Computed values

When ordered GaSe₀.₅S₀.₅ (space group R3m) (at 3 GPa) is calculated with HSE06@PBE, the calculated smallest direct gap is 1.926 eV.
We ran r2SCAN+rVV10 on FeC₂N₂Te₂ (space group C2/m) and found that its calculated smallest direct gap is 1.270 eV.
We ran GLLB-SC on Hf₂ZrSnO₈ (space group I4̄2m) and found that its calculated smallest direct gap is 6.630 eV.
When CuPt-ordered GaAlAs2 (space group R3m) (+2% biaxial strain in the (0001) plane) is calculated with GW (G0W0 from PBEsol), the calculated smallest direct gap is 0.973 eV.
When LuTaO₄ (space group P4̄m2) (at 4.5 GPa) is calculated with PBE0@PBE, the calculated smallest direct gap is 5.883 eV.
We ran GW (G0W0 from PBEsol) on CaMg2Bi2 (space group P-3m1) (-1% uniaxial strain along [1-100]) and found that its calculated smallest direct gap is 1.085 eV.
When Ruddlesden-Popper Sr2TiO4 (space group I4/mmm) is calculated with GW (G0W0 from PBE), the calculated smallest direct gap is 4.011 eV.
We ran PBE on Zr₃N₂O₃ (space group Cmcm) and found that its calculated smallest direct gap is 2.912 eV.
We ran LDA on LaLuAl₂O₆ (space group P4/mmm) and found that its calculated smallest direct gap is 3.327 eV.
When Ba₂SnTiO₆ (space group Amm2) (+0.5% biaxial strain in the (001) plane) is calculated with GW (G0W0 from PBE), the calculated smallest direct gap is 4.101 eV.
When InGa3B4O12 (space group R32) (-2.4% biaxial strain in the (0001) plane) is calculated with HSE06@PBE, the calculated smallest direct gap is 4.592 eV.
When ordered Cd₀.₅Zn₀.₅Te (space group P3m1) is calculated with GLLB-SC, the calculated smallest direct gap is 1.318 eV.
We ran PBEsol+D3(BJ) on ordered GaTe₀.₅Se₀.₅ (space group P6̄m2) (-1% uniaxial strain along [11-20]) and found that its calculated smallest direct gap is 0.195 eV. Experimentally, GaTe0.5Se0.5 (alloy, monoclinic, C2/m) has a band gap of 1.8 eV (nanostructure, photoluminescence).
We ran LAK on Pb₄SnSeTe₄ (space group Imm2) (+2.4% uniaxial strain along [001], other dimensions held) and found that its calculated smallest direct gap is 0.864 eV.
When BiAlO₃ (space group P6₃/mmc) (on the lattice of LuAlO3) is calculated with HSE06@PBE, the calculated smallest direct gap is 2.741 eV.
When ordered In₀.₈₇₅Al₀.₁₂₅N (space group Pm) is calculated with HSE06, the calculated smallest direct gap is 1.023 eV.
We ran GW (G0W0 from PBE) on vacancy-ordered double perovskite Rb₂SnCl₆ (space group Fm3̄m) and found that its calculated smallest direct gap is 5.078 eV. In experiments on Rb2SnCl6 (Fm-3m), the optical gap is 4.42 eV (powder, diffuse reflectance).
We ran HSEsol on AgLi₂CuS₂ (space group P6̄m2) (at 8 GPa) and found that its calculated smallest direct gap is 1.157 eV.
We ran HSE06@PBE on Mg₂Cd₃Hg₃S₈ (space group P222) (on the lattice of Mg2Cd3Hg3Se8) and found that its calculated smallest direct gap is 1.500 eV.
When gamma-GaSe (+2% biaxial strain in the (0001) plane) is calculated with PBEsol, the calculated smallest direct gap is 0.381 eV. Experimentally, unstrained GaSe (R3m) has a band gap of 2.0 eV.
We ran r2SCAN on BC₂N (space group Pmm2) (+4.5% uniaxial strain along [010], other dimensions held) and found that its calculated smallest direct gap is 1.530 eV.
We ran RPBE on ordered In₀.₂₅Ga₀.₇₅N (space group P3m1) and found that its calculated smallest direct gap is 0.724 eV. Measurements on In0.25Ga0.75N (alloy, wurtzite, P63mc) find a band gap of 2.71 eV (film, spectroscopic ellipsometry).
When a sheet of PbSnI4 is calculated with PBEsol, the calculated smallest direct gap is 2.451 eV.
When Ga2AlPAs2 (space group I-4m2) is calculated with HSE06@PBE, the calculated smallest direct gap is 2.130 eV.
When LaScO₃ (space group P3m1) (on the lattice of LaYO3) is calculated with B3LYP, the calculated smallest direct gap is 5.400 eV. As measured, unstrained LaScO3 (Pnma) has a band gap of 6.0 eV (onset of optical conductivity).
We ran r2SCAN on ZnO (space group P42/mnm) and found that its calculated smallest direct gap is 1.196 eV. Measurements on ZnO (P63mc) find a band gap of 3.37 eV (powder, 10 K, photoluminescence).
We ran HSE06@PBE on MgZnW₂O₈ (space group P2) and found that its calculated smallest direct gap is 5.017 eV.
We ran GW (G0W0 from PBE) on ordered Sn₀.₅Ge₀.₅O₂ (space group I4₁/a) and found that its calculated smallest direct gap is 2.439 eV.
When Al2GaNP2 (space group P3m1) (at 1.5 GPa) is calculated with r2SCAN0, the calculated smallest direct gap is 1.133 eV.
When zinc-blende CdS is calculated with GW (G0W0 from PBE), the calculated smallest direct gap is 2.147 eV. As measured, it has a band gap of 2.4 eV (zincblende, 300 K, direct).
We ran HSE06 on BaPbHf₂O₆ (space group P4/mmm) and found that its calculated smallest direct gap is 4.875 eV.
When Pb₂BiTaO₆ (space group Amm2) is calculated with WC, the calculated smallest direct gap is 1.943 eV.